Simulation summary

formula	space group	method	remark	result	experiment
FeO	P2₁/c, no. 14	r2SCAN+U	-	largest local moment 3.41 μ_B; magnetization 0.00 T	FeO (Fm-3m): ordered moment = 4.03 μB (for Fe, for the composition Fe₀.₉₉O, at 8 K, by neutron diffraction, on a powder)
Pt₈Co₂As	P4/mmm, no. 123	r2SCAN	-	largest local moment 2.30 μ_B; magnetization 0.00 T; magnitude of the spin polarisation P at the Fermi energy 0.0 %; energy of the lowest non-ferromagnetic order relative to the ferromagnetic state -14 meV per magnetic atom	-
Ru₂BaO₅F₂	C2, no. 5	HSE06	-	largest local moment 1.39 μ_B; magnetization 0.00 T	-
CrKAs	P4/nmm, no. 129	r2SCAN	-	largest local moment 3.37 μ_B; magnetization 0.00 T; magnitude of the spin polarisation P at the Fermi energy 0.0 %; energy of the lowest non-ferromagnetic order relative to the ferromagnetic state -9 meV per magnetic atom	-
Fe₄Hf₃Si₄	Immm, no. 71	PBE	-	largest local moment 1.01 μ_B; magnetization 0.00 T; magnitude of the spin polarisation P at the Fermi energy 0.0 %; energy of the lowest non-ferromagnetic order relative to the ferromagnetic state -7 meV per magnetic atom	-
NiTeO₃·H₂O	Cc, no. 9	r2SCAN+U	-	largest local moment 1.70 μ_B; magnetization 0.00 T; energy of the lowest non-ferromagnetic order relative to the ferromagnetic state -10 meV per magnetic atom	-
TiMn₂O₂F₄	P4₂nm, no. 102	r2SCAN+U	-	largest local moment 4.23 μ_B; magnetization 0.00 T; energy of the lowest non-ferromagnetic order relative to the ferromagnetic state -17 meV per magnetic atom	-
ZrMnH3	Cmcm	PBE	-	largest local moment 0.72 μ_B; magnetization 0.00 T; magnitude of the spin polarisation P at the Fermi energy 0.0 %; energy of the lowest non-ferromagnetic order relative to the ferromagnetic state -6 meV per magnetic atom	-
OsCaRbO₄	P4/nmm, no. 129	r2SCAN	-	largest local moment 1.07 μ_B; magnetization 0.00 T; energy of the lowest non-ferromagnetic order relative to the ferromagnetic state -145 meV per magnetic atom	-
YbLiSi₂O₆	C2/c, no. 15	r2SCAN	-	largest local moment 0.94 μ_B	-
MnTh₂Si₅	Amm2, no. 38	r2SCAN	-	largest local moment 1.38 μ_B; magnetization 0.00 T; magnitude of the spin polarisation P at the Fermi energy 0.0 %; energy of the lowest non-ferromagnetic order relative to the ferromagnetic state -17.6 meV per magnetic atom	-
Mo₂IBrCl₄	Amm2, no. 38	r2SCAN+U+rVV10	-	largest local moment 2.11 μ_B; magnetization 0.00 T; energy of the lowest non-ferromagnetic order relative to the ferromagnetic state -131.2 meV per magnetic atom	-
Ru₂Ni₂EuB₄	P4₂mc, no. 105	PBE	-	largest local moment 6.46 μ_B; magnetization 0.00 T; magnitude of the spin polarisation P at the Fermi energy 0.0 %; energy of the lowest non-ferromagnetic order relative to the ferromagnetic state -1 meV per magnetic atom	-
L10 NiMn	P4/mmm, no. 123	PBE	-	largest local moment 3.08 μ_B; magnetization 0.00 T; magnitude of the spin polarisation P at the Fermi energy 0.0 %; energy of the lowest non-ferromagnetic order relative to the ferromagnetic state -283 meV per magnetic atom	-
Ca2CoZr2O7	C2/c	r2SCAN+U	-	largest local moment 2.47 μ_B; magnetization 0.00 T; energy of the lowest non-ferromagnetic order relative to the ferromagnetic state -9 meV per magnetic atom	-
Cr₂Cs₃Br₂Cl₇	Cm, no. 8	r2SCAN+U	the magnetic order is undecided	largest local moment 2.71 μ_B; magnetization 0.00 T; energy of the lowest non-ferromagnetic order relative to the ferromagnetic state 0.0 meV per magnetic atom	-
VCoO₃	Pnma, no. 62	r2SCAN+U	-	largest local moment 2.51 μ_B; magnetization 0.00 T; energy of the lowest non-ferromagnetic order relative to the ferromagnetic state -21 meV per magnetic atom	-
Be₂PtMn₂	I4/mmm, no. 139	r2SCAN+rVV10	-	largest local moment 3.50 μ_B; magnetization 0.00 T; magnitude of the spin polarisation P at the Fermi energy 0.0 %; energy of the lowest non-ferromagnetic order relative to the ferromagnetic state -70 meV per magnetic atom	-
Mn₄LaAs₁₂	Im-3, no. 204	r2SCAN	-	largest local moment 3.07 μ_B; magnetization 0.00 T; magnitude of the spin polarisation P at the Fermi energy 0.0 %; energy of the lowest non-ferromagnetic order relative to the ferromagnetic state -72 meV per magnetic atom	-
CuLa₅Ge₃	P6₃/mcm, no. 193	r2SCAN	-	largest local moment 0.31 μ_B; magnetization 0.08 T; magnitude of the spin polarisation P at the Fermi energy 62 %; energy of the lowest non-ferromagnetic order relative to the ferromagnetic state 14 meV per magnetic atom	-
tetragonal CrSrO₃	P4/mmm, no. 123	r2SCAN+U	-	largest local moment 1.67 μ_B; magnetization 0.00 T; magnitude of the spin polarisation P at the Fermi energy 0.0 %; energy of the lowest non-ferromagnetic order relative to the ferromagnetic state -23 meV per magnetic atom	ordered moment = 0.8 μB (tetragonal perovskite, for Cr, minority tetragonal phase)
RhNiSr₂O₆	Fm-3m, no. 225	r2SCAN+U	-	largest local moment 1.70 μ_B; magnetization 0.00 T; energy of the lowest non-ferromagnetic order relative to the ferromagnetic state -3 meV per magnetic atom	-
Gd2ZnTiO6	P21/c	r2SCAN	-	largest local moment 6.85 μ_B; magnetization 0.00 T; energy of the lowest non-ferromagnetic order relative to the ferromagnetic state -2 meV per magnetic atom	-
SrCoO2	I-42d	r2SCAN+U	-	largest local moment 2.47 μ_B; magnetization 0.00 T; energy of the lowest non-ferromagnetic order relative to the ferromagnetic state -12 meV per magnetic atom	-
Mn3SnBi2	P63/mmc	r2SCAN	-	largest local moment 4.07 μ_B; magnetization 0.93 T; magnitude of the spin polarisation P at the Fermi energy 26 %; energy of the lowest non-ferromagnetic order relative to the ferromagnetic state 87 meV per magnetic atom	-
VRb₃Cl₅	P6₃/mcm, no. 193	r2SCAN+rVV10	-	largest local moment 2.49 μ_B; magnetization 0.00 T; energy of the lowest non-ferromagnetic order relative to the ferromagnetic state -32 meV per magnetic atom	-
Fe₂Co₃Ca₃O₁₂	Pm, no. 6	r2SCAN+U	-	largest local moment 3.41 μ_B; magnetization 0.40 T; magnitude of the spin polarisation P at the Fermi energy 100 %; energy of the lowest non-ferromagnetic order relative to the ferromagnetic state -46 meV per magnetic atom	-
Ga₂Mn₃Y₃Si	P-62m, no. 189	r2SCAN	-	largest local moment 3.89 μ_B; magnetization 0.23 T; magnitude of the spin polarisation P at the Fermi energy 48 %; energy of the lowest non-ferromagnetic order relative to the ferromagnetic state -136.1 meV per magnetic atom	-
Mn₄CsAs₃	P-3m1, no. 164	r2SCAN+rVV10	-	largest local moment 4.08 μ_B; magnetization 0.00 T; energy of the lowest non-ferromagnetic order relative to the ferromagnetic state -311 meV per magnetic atom	-
TiMnNaF₆	P-31c, no. 163	r2SCAN	the magnetic order is undecided	largest local moment 4.22 μ_B; magnetization 0.00 T	-
NiCoRbH₆	Imma, no. 74	r2SCAN	-	largest local moment 0.74 μ_B; magnetization 0.00 T; magnitude of the spin polarisation P at the Fermi energy 0.0 %; energy of the lowest non-ferromagnetic order relative to the ferromagnetic state -41 meV per magnetic atom	-
TiTcSi	P4/nmm	r2SCAN	-	largest local moment 0.49 μ_B; magnetization 0.19 T; magnitude of the spin polarisation P at the Fermi energy 17 %; energy of the lowest non-ferromagnetic order relative to the ferromagnetic state 4 meV per magnetic atom	-